Calculated properties

Compound & Space group & Theory & V/N [A^3/atom] & lab value \\
\hline
Li2NiO2 & R-3m & r²SCAN+U+rVV10 & 8.3 & Li2NiO2 (Immm): volume = 9.39 Å³/atom (diffraction) \\
Ba6GeO2 & #12 & r²SCAN+rVV10 & 37.9 & - \\
Ba3CaMgSi2N6 & #9 & r²SCAN & 16.7 & - \\
Sr16Ti6IrNbO32 & P-1 & r²SCANh & 13.7 & - \\
KNi5Ge3 & #123 & r²SCAN & 15.8 & - \\
MnAs2O4 & #14 & r²SCAN+U & 15.6 & - \\
ordered Mg0.75Cd0.25S & #31 & r²SCAN+rVV10 & 23.0 & - \\
Mg2Be3(PO4)3(OH)·6H2O & #173 & r²SCAN & 8.6 & - \\